Simulation summary

According to PBE+D3(BJ), P on the Se site (PSe) in BiAsSeTe2 [R3m] (14.3% P-doped) has a lattice constant a of 4.099 Å, a lattice constant c of 28.76 Å, a mean distance from the doped site to its 6 nearest neighbours of 2.813 Å and a change in volume per atom of -1.151 %.
At the DFT-PBEsol level, titanium phosphide [Fm-3m] shows a lattice constant a of 4.931 Å.
At the DFT-PBE level, N substituting for O (site 5 of 5) in Ba2TiSnO6 [Pmm2] (1 in 24) shows a lattice constant a of 4.114 Å, a lattice constant b of 8.142 Å, a lattice constant c of 4.168 Å, a mean distance from the doped site to its nearest neighbour of 1.917 Å and a change in volume per atom of 0.144 %.
At the PBEsol+D3(BJ) level, the (100) surface plane of beta-tin-type indium antimonide (film 8.7 angstroms in thickness) shows a density of states within about 0.2 eV of the Fermi level of 0.510 states/eV per atom.
At the DFT-PBE level, Au on the Pt site (AuPt) in hexagonal SnPt (site fraction 1/16) shows a substitution energy of 0.8 eV.
According to DFT-PBEsol, the (100) surface of AuCuAl4 [I422] (12.3 Å film) has a surface energy of 1.3 J/m2.
According to DFT-PBE, the (100) surface plane of zirconium titanate [I-4m2] (film 7.8 angstroms in thickness) has an electron affinity of 3.8 eV.
At the DFT-PBEsol level, the (100) surface plane of cobalt platinum silicide (CoPtSi2) [Pmn21] (film 8.6 angstroms in thickness) shows a mean distance to the nearest neighbour of 2.271 Å, a distance between the film's outermost nuclei of 6.690 Å and a shortest distance between two atoms of 2.199 Å.
At the DFT-PBEsol level, the (110) surface plane of platinum copper oxide (PtCuO2) [Pmna] (film 8.2 angstroms in thickness) shows a mean distance to the nearest neighbour of 1.926 Å, a distance between the film's outermost nuclei of 6.504 Å and a shortest distance between two atoms of 1.846 Å.
At the DFT-PBEsol level, the (111) surface of LuGa3 [Pm-3m] (9.6 Å film) (remark: doubtful) shows a density of states within about 0.2 eV of the Fermi level of 0.412 states/eV per atom.
According to DFT (LDA), Fe on the Mo site (FeMo) (site 2 of 3) in zirconium molybdenum telluride (ZrMo3Te8) [Pm] (site fraction 1/6) has a density of states within about 0.4 eV of the Fermi level of 0.660 states/eV per atom, a net spin moment of the cell of 0.000 μB and a largest spin moment on one atom of 0.000 μB.
According to DFT-PBEsol, Si9C [Imm2] (remark: without LO-TO splitting) has a highest zone-center phonon frequency of 728 cm-1.
According to SevenNet-0 (machine-learned potential), HfSi2GeO8 [P-1] has a volume of 10 Å³/atom.
At the DFT-PBEsol level, the (110) surface of CuIn4 [Ccce] (8.2 Å film) shows a surface energy of 0.7 J/m2.
According to PBE+D3(BJ), AlIn intermetallic [P4/mmm] has a volume of 21 Å³/atom.
According to DFT-PBEsol, a neutral Si vacancy in NiSi [Pmmn] (32-atom cell) has a density of states within about 0.4 eV of the Fermi level of 0.231 states/eV per atom.
In the lab, bulk LiGaS2 (orthorhombic Pna21) shows a band gap of 4.15 eV (single crystal, optical absorption). At the HSE06@PBE level, the (100) surface of LiGaS2 [Pmn21] (17.1 Å film) shows a calculated smallest direct gap of 3.295 eV.
Experimentally, MoB2 (P6/mmm) has a volume of 8.14 Å³/atom (diffraction). According to PET-OMat-S (machine-learned potential), α-molybdenum diboride has a volume of 9 Å³/atom.
In the lab, BaCO3 (witherite, Pnma) shows a formation enthalpy of -1216.3 kJ/mol (298 K). At the DFT-PBEsol level, barium carbonate [C2/m] shows a formation energy of -2.3 eV/atom.
According to DFT-r2SCAN, a slab model of the (001) surface of magnesium sulfide (thickness ≈ 10 Å, Sn substituted for the outermost Mg) has an ionization energy of 4.5 eV.
According to DFT-PBE, a slab model of the (010) surface of titanium monosilicide (thickness ≈ 8 Å, Hf substituted for the outermost Ti) has a mean distance to the nearest neighbour of 2.640 Å, a height between the outermost atoms of 6.896 Å and a distance from a replaced site to the nearest atom of the rest of the film of 2.646 Å.
At the PET-OMat-S (machine-learned potential) level, the (110) surface plane of NbZrCN [P4/mmm] (film 9.1 angstroms in thickness) shows a surface energy of 1.1 J/m2.
According to DFT-PBE, the (001) surface of Ti2NbN3 [Immm] (9.1 Å film) has a density of states within about 0.2 eV of the Fermi level of 0.428 states/eV per atom.
According to DFT-PBE, the (11-20) surface plane of ruthenium palladium silicide (RuPdSi4) [R-3m] (film 8.1 angstroms in thickness) has a density of states within about 0.2 eV of the Fermi level of 0.433 states/eV per atom.